GaPO4 (space group I-4), +1.2% uniaxial strain along [110]; DFT (PBEsol); volume per atom: 15.2 A^3/atom [experiment: unstrained GaPO4 (P3121): volume 12.74 Å³/atom (293 K, diffraction)]
calcium orthostannate (space group Pbam, no. 55), uniaxial [001] strain of -0.5%; HSE06@PBE; theoretical band-gap energy: 4.32 eV [experiment: unstrained Ca2SnO4 (Pbam): band gap 5.05 eV]
Zr2HfSiO8 (space group C2/m, no. 12), uniaxial [100] strain of -2%; DFT (PBEsol); lowest ω_opt(Γ) (< 0 if imaginary): 16.73 cm^-1; average high-frequency dielectric constant: 4.849; mean long-wavelength refractive index: 2.202
PbS, sheet; PBE+SOC; IP: 4.51 eV
CrFe2Co2Ni7 intermetallic (space group P-4m2, no. 115); MACE-MPA-0 (machine-learned potential); bulk modulus: 204 GPa
Fe2Pt3Ni3 (space group P4mm), -1% biaxial strain in the (001) plane; DFT (PBEsol); volume per atom: 12.5 A^3/atom
ordered ScIn0.5Ga0.5O3 (space group Cm, no. 8), uniaxial [010] strain of -1.5%; r2SCAN meta-GGA; electron band mass: 0.48 mₑ
Al2GaPAs2 (space group P3m1, no. 156); PBE0@PBE; theoretical band-gap energy: 2.62 eV
PbNi2O3 (space group Cmmm), at 6 GPa; r2SCAN meta-GGA; total magnetic moment per atom: 0.20 Bohr magnetons per atom
Li2CdPb intermetallic (space group Fm-3m, no. 225); DFT (PBE); volume per atom: 20.8 A^3/atom [experiment: volume 18.71 Å³/atom (diffraction)]
GaSrGeH (space group P3m1, no. 156); DFT (PBEsol); directional harmonic mean hole mass ⟨1/mh*⟩⁻¹: 0.214 mₑ; G_VRH: 42.74 GPa; Young's modulus (Voigt–Reuss–Hill average): 100.9 GPa; C11: 141.9 GPa; C12: 33.04 GPa
lithium zirconium tungsten oxide Li2ZrWO6 (space group R3, no. 146); DFT (PBE); volume per atom: 11.1 A^3/atom
In2GaAlO6 (space group P-6m2), -1% biaxial strain in the (11-20) plane; DFT (PBEsol); unit-cell parameter a: 3.277 Å; cell parameter along the c axis: 11.87 Å; crystal density: 6.291 g/cm³; ⟨dNN⟩: 1.951 Å; smallest first-neighbour distance of indium: 2.166 Å; maximum distance from In to its first-shell neighbors: 2.182 Å
ordered InSe0.5S0.5 (space group P-6m2, no. 187); PET-MAD-S 1.6+D3(BJ) (machine-learned potential); volume per atom: 27.7 A^3/atom
indium hafnium tantalum silicide In2HfTaSi2 (space group P-3m1, no. 164); SevenNet-0 (machine-learned potential); heat of formation: 0.16 eV/atom
ScAlN2 (space group R-3m); DFT (PBE); theoretical band-gap energy: 0.77 eV
ZrTi2NiSi4 (space group Pmm2); DFT-LDA; volume per atom: 14.2 A^3/atom
NiAs-type ferrous sulfide (space group P63/mmc, no. 194), same cell size and shape as FeSe; MS2; mean density of states in a window of roughly ±0.2 eV centred on EF: 1.281 states/eV per atom; spin polarisation in the vicinity of the Fermi level: -43.51 %; largest single-site spin moment (m_max): 3.209 Bohr magnetons [experiment: unstrained FeS (NiAs type, P63/mmc): ordered moment 4 μB (for Fe)]
ordered Ba0.5Sr0.5HfO3 (space group P4/mmm, no. 123), P = 6 GPa; DFT (PBE); theoretical smallest valence-to-conduction band gap at the same k-point: 3.963 eV
TaP (space group P63/mmc), at 2.5 GPa; DFT (PBE); lowest ω_opt(Γ) (< 0 if imaginary): 145.7 cm^-1
Sc3NO3 (space group R-3m, no. 166); DFT (PBEsol); electron band mass: 0.62 mₑ
Fe3Co2Pd intermetallic (space group P-3m1, no. 164); DFT (PBEsol); mean density of states in a window of roughly ±0.2 eV centred on EF: 1.065 states/eV per atom; spin polarisation in the vicinity of the Fermi level: -73.88 %; largest single-site spin moment (m_max): 2.756 Bohr magnetons
ordered Sc0.25Al0.75N (space group Pm-3m, no. 221), P = 4 GPa; MACE-MPA-0+D3(BJ) (machine-learned potential); volume per atom: 9.0 A^3/atom
Sb2WO6 (space group Aea2), -1% biaxial strain in the (010) plane; r2SCAN meta-GGA (remark: doubtful); electron band mass: 1.14 mₑ